Formula, Symmetry, System, experiment, Method, Result
monoclinic NbPt7, C2/m, -, -, r²SCAN, lattice constant a 8.901 Å; lattice constant b 3.916 Å; lattice constant c 7.958 Å
monoclinic ordered In0.875Ga0.125As0.75Sb0.25, Pm, -, -, r²SCAN, lattice constant a 10.68 Å; lattice constant b 4.357 Å; lattice constant c 10.70 Å
ZrIrSi, -, "(100) film, about 13 Å thick", -, GGA-PBEsol, lattice constant a 3.941 Å; lattice constant b 7.367 Å; mean distance to the nearest neighbour 2.516 Å; height between the outermost atoms 12.72 Å
rhombohedral GaLaO3, -, "tungsten-for-gallium substitution, site fraction 1/8", -, r²SCAN, lattice constant a 5.571 Å; lattice constant c 13.37 Å; mean distance from the doped site to its 6 nearest neighbours 2.077 Å; change in volume per atom 1.589 %
WCr, P4/nmm, -, -, r²SCAN, lattice constant a 3.021 Å; lattice constant c 6.033 Å; density 14.22 g/cm³; mean distance to the nearest neighbour 2.578 Å; shortest distance between two atoms 2.563 Å
tetragonal AuGa6La, P4/mmm, -, -, r²SCAN, lattice constant a 4.516 Å; lattice constant c 7.713 Å; density 7.962 g/cm³; mean distance to the nearest neighbour 2.654 Å; mean distance from Ga to its 5 nearest neighbours 2.613 Å
AgC4N3, Ima2, -, "a = 8.064, b = 9.777, c = 6.279 Å (single crystal, 100 K, single-crystal X-ray diffraction, on the paper's own axes)", HSE06+D3, lattice constant a 7.896 Å; lattice constant b 10.26 Å; lattice constant c 6.358 Å
tetragonal CuIrMg4, I422, "lead-for-magnesium substitution, site fraction 1/32", -, r²SCAN, lattice constant a 6.361 Å; lattice constant c 5.358 Å; mean distance from the doped site to its 15 nearest neighbours 3.178 Å; change in volume per atom 0.527 %
orthorhombic Al2CuGaIr2Ti3, Amm2, -, -, r²SCAN, lattice constant a 2.987 Å; lattice constant b 12.41 Å; lattice constant c 7.186 Å
rhombohedral AlO6ScY2, R-3, -, -, r²SCAN, lattice constant a 5.483 Å; lattice constant c 13.08 Å; density 5.060 g/cm³; mean distance to the nearest neighbour 1.986 Å; shortest distance between two atoms 1.904 Å
Au3Ag12In, P4/mmm, -, -, r²SCAN, lattice constant a 4.144 Å; lattice constant c 16.37 Å
monoclinic CLaO, C2/m, "boron-for-carbon substitution, site fraction 1/8", -, GGA-PBEsol, lattice constant a 7.004 Å; lattice constant b 3.984 Å; lattice constant c 7.259 Å; mean distance from the doped site to its nearest neighbour 1.374 Å; change in volume per atom 0.294 %